Computed values

crystal	space group	case	functional	result	measured
KNbTe<sub>2</sub>	P6<sub>3</sub>/mmc, No. 194	(0001) surface	r²SCAN+rVV10	surface energy γ 0.6 J/m²	-
B2 RuGa	-	(110) surface, slab: large	the study of adsorption in BEEF-vdW (on RPBE's structures)	BEEF-vdW ensemble spread of the H* binding energy 0.08 eV	-
BeGaVO4	Pnma	-	DFT (r2SCAN)	density 4.97 g/cm3; formation energy ΔE<sub>cp</sub> relative to the most competing phases 24 meV atom⁻¹; E<sub>coh</sub> 5.76 eV per atom	-
ZnMo<sub>2</sub>O<sub>7</sub>	P2<sub>1</sub>, No. 4	-	DFT (r2SCAN)	total (electronic + ionic) dielectric constant 7	-
CsTi<sub>3</sub>Pb<sub>2</sub>Bi<sub>3</sub>	P-3m1, No. 164	-	r²SCAN+rVV10	heat of formation -0.3 eV per atom	-
Fe<sub>3</sub>Co<sub>3</sub>Si<sub>2</sub>	Pn-3m, No. 224	-	DFT (r2SCAN)	total magnetic moment per atom 1.4 μB per atom	Fe1.5Co1.5Si (alloy, Fm-3m): saturation moment per atom = 1.405 μB (1.8 K, SQUID magnetometry)
LiCu<sub>4</sub>In	F-43m, No. 216	-	DFT (r2SCAN)	V/N 14 Å³ per atom	-
Cu<sub>4</sub>Al<sub>3</sub>Te<sub>7</sub>	Cmc2<sub>1</sub>, No. 36	-	DFT (r2SCAN)	density 5.39 g/cm3; formation energy ΔE<sub>cp</sub> relative to the most competing phases 12 meV atom⁻¹; E<sub>coh</sub> 3.38 eV per atom; N(E<sub>F</sub>) 0.21 per eV per atom	-
Sn<sub>7</sub>Nb<sub>4</sub>O<sub>24</sub>	P2/m, No. 10	(10-1) surface	DFT (r2SCAN)	surface energy γ 1.5 J/m²	-
Na<sub>3</sub>InN<sub>2</sub>	Ia-3, No. 206	-	SCAN	heat of formation 0.0 eV per atom	-
CsSn<sub>7</sub>Se<sub>8</sub>S<sub>6</sub>	R-3, No. 148	-	r²SCAN+rVV10	B<sub>0</sub> 27 GPa	-
CsAlAs<sub>2</sub>Se<sub>5</sub>	P1, No. 1	-	hybrid DFT (HSE06)	calculated smallest valence-to-conduction band separation at the same k-point 2.62 eV; calculated E<sub>g</sub>^SOC 2.22 eV	-